DFT results

At the PBE0 level, ordered ScTa0.5Nb0.5O4 in P2, #3 shows a calculated widest band gap in the vicinity of the Fermi level of 6.102 eV and a calculated energy separation between the highest filled and lowest empty states of 6.102 eV.

At the GGA-PBEsol level, ordered In0.5Ga0.5N in P-4m2, #115 ((001) biaxial strain ε_∥ = -0.5%, ordered-cell indexing) shows a calculated widest band gap in the vicinity of the Fermi level of 0.294 eV and a calculated energy separation between the highest filled and lowest empty states of 0.294 eV. Experiment gives In0.5Ga0.5N (alloy, wurtzite, P63mc) a band gap of 1.75 eV (film, 295 K, optical absorption).

According to PW91, Cl_Se in MgPbSSe in R3m, #160 (25% Cl doping) has a calculated widest band gap in the vicinity of the Fermi level of 0.298 eV and a calculated energy separation between the highest filled and lowest empty states of 0.000 eV.

According to r2SCAN+D3(BJ), P_S in ordered HfS0.5Se1.5 in P-3m1, #164 (substituted fraction x = 1/6) has a calculated widest band gap in the vicinity of the Fermi level of 0.742 eV and a calculated energy separation between the highest filled and lowest empty states of 0.000 eV. When undoped HfS0.5Se1.5 (alloy, P-3m1) is measured, the band gap is 1.35 eV (300 K, optical absorption edge).

At the GGA-PBE level, Cl_O in ceria (CeO2) (substituted fraction x = 1/16) shows a calculated widest band gap in the vicinity of the Fermi level of 1.822 eV and a calculated energy separation between the highest filled and lowest empty states of 0.000 eV. Experimentally, undoped CeO2 (cubic, Fm-3m) has a band gap of 3.2 eV.

At the HSE06@PBE level, V_Si^0 in α-cristobalite SiO2 (supercell of 24 atoms) shows a calculated widest band gap in the vicinity of the Fermi level of 3.669 eV, a calculated energy separation between the highest filled and lowest empty states of 2.158 eV, a total spin moment m_s of the cell of 4 Bohr magnetons and a maximum site-projected spin moment of 0.570 Bohr magnetons. Experiment gives undoped SiO2 (quartz, P3121) a band gap of 9.0 eV (approximate).

At the HSE06@PBE level, S_Te in MoSeTe in R3m, #160 (substituted fraction x = 1/16) (remark: doubtful: the k-points may have missed a band edge, or a crossing of bands) shows a calculated widest band gap in the vicinity of the Fermi level of 1.396 eV and a calculated energy separation between the highest filled and lowest empty states of 1.396 eV.

According to HSE06@PBE, V_S^0 in demicheleite-(Br) (BiSBr) (supercell of 24 atoms) has a calculated widest band gap in the vicinity of the Fermi level of 2.087 eV and a calculated energy separation between the highest filled and lowest empty states of 2.087 eV. In the lab, undoped BiSBr (Pnma) shows an optical gap of 1.96 eV (optical absorption).